crystal & symmetry & system & theory & remark & V/N [A^3/atom] & observed \\
\hline
GaScN2 & Pmc21 & - & SevenNet-l3i5 (machine-learned potential) & - & 13.2 & - \\
CoMoB & Pnma & +0.5% (010) biaxial strain & PBE & - & 10.3 & unstrained CoMoB (Pnma): volume 10.26 Å³/atom (diffraction) \\
ordered ZnS$_{0.75}$Te$_{0.25}$ & Cm & at 6 GPa & PBE+D3(BJ) & - & 20.0 & - \\
NbTaO$_{5}$ & Pm & - & PBE & - & 14.0 & - \\
MoNb & Cmmm & +1.5% (100) biaxial strain & r2SCAN & - & 17.0 & - \\
MgZnO2 & Pmc21 & - & PET-OMat-S (machine-learned potential) & - & 12.3 & - \\
ordered Sn$_{1.5}$Ge$_{0.5}$C & P3m1 & - & PBEsol & - & 19.5 & - \\
γ-iron orthosilicate & Fd-3m & - & PET-OMat-S (machine-learned potential) & - & 10.3 & volume 9.98 Å³/atom (293 K, diffraction) \\
ordered ZnSe$_{0.75}$Te$_{0.25}$ & Cm & uniaxial [010] strain of +3% & PBE & - & 25.3 & - \\
MoW$_{2}$S$_{9}$ & P-3m1 & - & PBEsol & - & 24.9 & - \\
Ta$_{2}$SnMgO$_{8}$ & Amm2 & - & AM05 & - & 13.8 & - \\
ordered Ta$_{0.5}$Nb$_{1.5}$AsN & Pmm2 & - & PBEsol & - & 13.9 & - \\
Al$_{3}$MnN & P4/mmm & - & SevenNet-l3i5 (machine-learned potential) & doubtful: it relaxed to a cell whose proportions differ from the given one's by over 8% & 12.5 & - \\
ordered Hf$_{0.75}$Zr$_{0.25}$O$_{2}$ & P-42m & uniaxial [001] strain of +2% & PET-MAD-S 1.6 (machine-learned potential) & - & 11.3 & - \\
ordered Ge$_{0.75}$Sn$_{0.25}$ & P3m1 & - & LDA & - & 24.5 & - \\
ZrY$_{2}$O$_{5}$ & C2/c & +1.5% (001) biaxial strain & MACE-MPA-0+D3(BJ) (machine-learned potential) & - & 14.7 & - \\
ordered SnS$_{0.6}$Se$_{0.4}$ & Imm2 & - & MACE-MPA-0 (machine-learned potential) & - & 27.5 & - \\
rutile germania & P4$_{2}$/mnm & -1% (100) biaxial strain & MACE-MPA-0 (machine-learned potential) & - & 9.6 & unstrained GeO2 (P42/mnm): volume 9.21 Å³/atom (diffraction) \\
PtPdTe$_{2}$ & Pmmm & - & PBEsol & - & 26.7 & - \\
Ga4N3F3 & C2 & - & PET-MAD-S 1.6 (machine-learned potential) & - & 10.7 & - \\
NaAuClI & Pmm2 & - & SevenNet-0+D3(BJ) (machine-learned potential) & doubtful: it relaxed to a cell whose proportions differ from the given one's by over 8% & 25.6 & - \\
AsTe & Fm-3m & +1% (111) biaxial strain & PBE & - & 26.3 & - \\
MgCu2-type Zn$_{2}$Zr & - & - & r2SCAN & - & 16.5 & volume 16.86 Å³/atom (diffraction) \\
Sn$_{3}$WO$_{8}$ & Pmmm & -0.5% (100) biaxial strain & PET-OMAD-S (machine-learned potential) & - & 12.0 & - \\